| compound | space group | case | method | remark | highest zone-center phonon [cm-1] | observed |
|---|---|---|---|---|---|---|
| NbRh$_5$ | Cmmm | - | DFT (PBEsol) | without LO-TO splitting | 253 | - |
| Li2Cu | I4/mmm | on the lattice of Ag2Cu | SevenNet-l3i5 (machine-learned potential) | without LO-TO splitting | 254 | - |
| In$_4$C$_3$ | R$\bar{3}$m | - | MACE-MPA-0 (machine-learned potential) | without LO-TO splitting | 350 | - |
| Te$_2$As$_2$S | R$\bar{3}$m | - | r²SCAN+D3(BJ) | without LO-TO splitting | 237 | - |
| PtSn3S8 | R-3m | - | DFT (r2SCAN) | without LO-TO splitting | 337 | - |
| sulphur | Cmme | at 8 GPa | rVV10 | without LO-TO splitting | 724 | S (orthorhombic (rhombic), Fddd) at ambient pressure: highest zone-centre phonon = 477 cm⁻¹ (100 K, Raman-active Ag internal mode, Raman scattering) |
| BaCrNiAs2 | I-4m2 | - | SevenNet-l3i5 (machine-learned potential) | without LO-TO splitting | 217 | - |
| perovskite bismuth indate | Pna2$_1$ | +1.5% biaxial strain in the (010) plane, other dimensions held | DFT (r2SCAN) | without LO-TO splitting | 577 | - |
| TiNi$_4$Au | F$\bar{4}$3m | - | PET-OMat-S (machine-learned potential) | without LO-TO splitting | 399 | - |
| CaGe$_4$O$_9$ | C2 | +0.5% biaxial strain in the (010) plane | DFT (r2SCAN) | without LO-TO splitting | 901 | - |
| HfNi$_2$Si$_2$ | I4/mmm | at 20 GPa | DFT (r2SCAN) | without LO-TO splitting | 598 | - |
| nickel monosilicide | P4/nmm | - | hybrid DFT (HSE06) | without LO-TO splitting | 421 | NiSi (Pnma): highest zone-centre phonon = 398 cm⁻¹ (film, Raman scattering at room temperature) |
| MgCdHgS$_3$ | Cm | - | DFT (PBEsol) | without LO-TO splitting | 341 | - |
| Ti$_3$NbAl$_4$ | C2/m | - | PET-OMAD-S (machine-learned potential) | without LO-TO splitting | 332 | - |
| Cd$_3$Ga$_3$Te$_2$SeI$_3$ | P31m | - | rVV10 | without LO-TO splitting | 237 | - |
| hcp iron | P6$_3$/mmc | -0.75% biaxial strain in the (11-20) plane | DFT-LDA | without LO-TO splitting | 366 | - |